Simulation summary

Within SevenNet-l3i5 (machine-learned potential), MnMo7 [P4/mmm] (-0.8% biaxial strain in the (100) plane) is found to have an E(ε) − E(0) of 1.307 meV/atom and a ⟨σ$_{∥}$⟩ (tension positive) of -1.709 GPa.

Within DFT (PBEsol), Ti4InSn [P-6m2] is found to have a R(589 nm) of 56.66 %, an optical constant n at 589 nm of 3.099, an extinction coefficient k at 589 nm of 3.435, an optical constant n at 193 nm of 1.713 and an extinction coefficient k at 193 nm of 2.336.

Within DFT (PBEsol), CoPt6In [P4/mmm] (+0.5% biaxial strain in the (001) plane) (remark: not the ground state) is found to have a strain perpendicular to the (001) plane of -0.659 %.

Ga$_{2}$MgSrZn$_{2}$ [P$\bar{3}$m1, no. 164] was studied in PET-OMat-S (machine-learned potential), where its c$_{44}$ equals 17.94 GPa, its Voigt-Reuss-Hill Poisson ratio ν$_{VRH}$ equals 0.282, its polycrystalline P-wave velocity equals 3.848 km s⁻¹, its transverse sound velocity v$_{t}$ of the polycrystalline aggregate equals 2.118 km s⁻¹ and its Debye characteristic temperature from elastic data equals 253.2 K.

He [Im$\bar{3}$m, no. 229] (P = 2 GPa) was studied in optB86b-vdW, where its conduction-band effective mass equals 1.12 m_e.

Al$_{3}$As$_{3}$InP [Pmm2, no. 25] was studied in r2SCAN meta-GGA, where its transverse sound velocity v$_{t}$ of the polycrystalline aggregate equals 3.228 km s⁻¹ and its Debye characteristic temperature from elastic data equals 373.3 K.

Ca$_{4}$GeS$_{6}$Sn [C2/m, no. 12] was studied in DFT (PBEsol) (remark: without LO-TO splitting), where its highest phonon wavenumber at q = 0 (without LO–TO splitting) equals 259 1/cm.

C$_{10}$H$_{12}$O$_{8}$ [P$\bar{1}$, no. 2] (P = 4.5 GPa) was studied in HSE06+D3(BJ), where its conduction-band effective mass equals 3.67 m_e.

moganite (O$_{2}$Si) (uniaxial strain ∥ [100]: +1.5%) was studied in BKS (force field), where its volume equals 12 Å3/atom. Experimentally, unstrained O2Si (C2/c) has a volume of 12.67 Å³/atom (298 K, diffraction).

C$_{24}$H$_{14}$N$_{2}$O$_{2}$Se$_{2}$ [P2$_{1}$/c, no. 14] was studied in DFT (PBEsol) (remark: doubtful), where its conduction-band effective mass equals 4.36 m_e.

Within HSEsol, Cu8In2SnPbSb4 [Cmmm] (on the lattice of Au8In2SnPbSb4) is found to have a DOS near E$_{F}$ (about ±0.4 eV) of 0.447 states/eV per atom.

IrMoRhTa [Pmmm, no. 47] (constrained to the WMoIrRh lattice) was studied in DFT (PBEsol), where its compression modulus equals 340 GPa.

Within DFT (PBEsol), RuTa$_{8}$ [I4/mmm, no. 139] (+3% biaxial (100) strain at constant perpendicular cell length) is found to have a calculated E$_{g}$ of 0.0 eV.

Within DFT (PBEsol), Zr2VNi3 [R-3m] is found to have a DOS near E$_{F}$ (about ±0.2 eV) of 1.297 states/eV per atom.

Within DFT (PBEsol), NiPt$_{5}$ [P4/mmm, no. 123] (opposite spins on successive (100) layers) (remark: doubtful) is found to have a magnetization M of 0.0 μB per atom.

LuGa2Al2 [I4/mmm] (-1% biaxial strain in the (001) plane) was studied in r2SCAN meta-GGA (remark: doubtful), where its unit cell dimension c equals 11.22 Å.